PBE+D3(BJ) gives TiMoS2Se2 [P3m1] a crystallographic density Dx of 5.324 g/cc, a mean distance to the closest neighbouring atom of 2.450 angstrom, a unit cell dimension a of 3.286 angstrom, a unit-cell edge length c of 12.20 angstrom and a ⟨dNN⟩ (Ti site, 6-fold coordination) of 2.471 angstrom. PBE0@PBE predicts that Ga2AlP3 [No. 119] (under 8 GPa) has a calculated energy band gap of 2.8 eV. In the lab, SiC (phase not stated) shows a formation enthalpy of -66.2 kJ/mol (298 K). r²SCAN gives SiC [No. 119] a heat of formation of 0.4 eV atom⁻¹. PET-OMAD-S (machine-learned potential) gives Sc4Co7Ge6 [No. 229] (+0.8% [111] uniaxial strain) an average volume per atom of 14 A^3/atom. Measurements on CdGa2O4 (Fd-3m) find a formation enthalpy of -324.1 kcal/mol (298 K). AM05 gives CdGa2O4 [No. 82] a heat of formation of -1.6 eV atom⁻¹. LDA predicts that Mo2Cr2CN3 [No. 187] (ordered P-6m2 structure with 15% unlike-atom pairs) (remark: doubtful: it includes the strain energy of another functional's geometry) has a ΔE vs. P3m1 order of 17.57 meV/atom. PBEsol gives BaSrZrTiO6 [Pmmm] a me* of 0.59 m_e. GFN1-xTB (tight binding) predicts that InGa2BN4 [No. 8] has an average volume per atom of 12 A^3/atom. Measurements on unstrained CaSe (Fm-3m) find a highest zone-centre phonon of 168 cm⁻¹ (single crystal, infrared reflection). PBEsol gives B1 CaSe (uniaxially strained by +2.4% along [111], zero transverse strain) (remark: without LO-TO splitting) a highest optical phonon frequency at Γ of 174 cm^-1. r²SCAN predicts that CdSiNSb [No. 156] (under 1 GPa) has a unit cell dimension a of 3.863 angstrom, a unit-cell edge length c of 6.481 angstrom, a crystallographic density Dx of 5.478 g/cc, a mean distance to the closest neighbouring atom of 2.069 angstrom, a minimum distance from Sb to its nearest neighbors of 2.568 angstrom and a d_max from Sb to its first coordination shell of 2.865 angstrom. PBEsol gives Hf2TiN3 [No. 10] a heat of formation of -2.2 eV atom⁻¹. r²SCAN gives a sheet of ZrSnTe4 a work function φ of 5.5 eV. r²SCAN gives ScIn2AlO6 [No. 187] a calculated smallest direct gap of 3.123 eV. When CdTe (P63mc) is measured, the band gap is 1.47 eV (film, UV-Vis absorption). HSE06 predicts that wurtzite CdTe [No. 186] has a calculated energy band gap of 1.3 eV. PBE predicts that BaPbZr2O6 [No. 38] (remark: doubtful) has a harmonic average of the effective mass of holes over crystal directions of 1.661 m_e. PBEsol gives ordered CaSe0.5Te0.5 [No. 187] a calculated energy band gap of 1.5 eV. PBE gives Co5Cu3 [No. 187] (+2.4% biaxial strain parallel to (0001)) an average volume per atom of 12 A^3/atom. When CoPt (P4/mmm) is measured, the ordered moment is 1.7 μB (for Co, on a powder). r²SCAN gives L10 CoPt (under 4.5 GPa) an average DOS within approximately ±0.2 eV of the Fermi level of 0.729 states/eV per atom, a mean Fermi velocity ⟨vF⟩ of 4.667 10⁵ m/s, a spin polarization P close to the Fermi level of -59.02 % and a max. atomic spin moment ms of 2.132 Bohr magnetons. When PtSn2 (Fm-3m) is measured, a = 6.425 Å (fluorite type). PBE predicts that fluorite-type PtSn2 [Fm-3m] has a crystallographic density Dx of 10.22 g/cc, a mean distance to the closest neighbouring atom of 2.837 angstrom, a unit cell dimension a of 6.551 angstrom and a ⟨dNN⟩ (Sn site, 4-fold coordination) of 2.837 angstrom. PET-OMAD-S (machine-learned potential) predicts that CdHgSeTe [P3m1] (-0.5% uniaxial strain along [0001]) has a strain-induced change in total energy of 0.150 meV/atom and a uniaxial normal stress (compression negative) of -0.292 GPa. PET-OMAD-S (machine-learned potential) predicts that YSc2In3N6 [C2/m] (-0.8% uniaxial strain along [010]) has a strain-induced change in total energy of 0.619 meV/atom and a uniaxial normal stress (compression negative) of -2.111 GPa. Experimentally, GeSe (Pnma) has a volume of 22.91 Å³/atom (diffraction). rev-vdW-DF2 predicts that α-GeSe [No. 62] has an average volume per atom of 24 A^3/atom. PET-MAD-S 1.6 (machine-learned potential) gives In [C2/m] (remark: doubtful: it relaxed to a cell whose proportions differ from the given one's by over 8%) a maximum zone-centre phonon frequency ω_max of the modelled cell of 116.9 cm^-1. In the lab, CuI (F-43m) at ambient pressure shows a volume of 27.74 Å³/atom (diffraction). SCAN gives gamma-CuI (under 4 GPa) an average volume per atom of 25 A^3/atom. PBEsol predicts that Ti3TaCo8 [No. 160] (remark: doubtful) has a max. atomic spin moment ms of 0.157 Bohr magnetons. PBE+D3(BJ) predicts that 1T-HfS2 (-1.5% biaxial strain parallel to (0001)) has an average volume per atom of 21 A^3/atom. MACE-MPA-0+D3(BJ) (machine-learned potential) gives GeZr2O6 [C2] (remark: without LO-TO splitting) a highest optical phonon frequency at Γ of 832 cm^-1. PET-MAD-S 1.6 (machine-learned potential) gives TeS2 [No. 96] a lowest zone-centre optic mode frequency (negative when imaginary) of 21.76 cm^-1. HSE06@PBE gives tetragonal CsAuCl3 perovskite [I4/mmm] a calculated energy band gap of 1.4 eV. PBEsol gives L10 NiCu [P4/mmm] (-1% uniaxial strain along [110]) a mean Fermi velocity ⟨vF⟩ of 2.859 10⁵ m/s, a strain-induced change in total energy of 0.304 meV/atom and a uniaxial normal stress (compression negative) of -0.971 GPa. PBEsol predicts that tetragonal PbTiO3 [No. 99] (+2.4% biaxial strain parallel to (001)) has a calculated smallest direct gap of 1.774 eV. LDA predicts that Sr2HfSnO6 [P4/mmm] has an average volume per atom of 13 A^3/atom.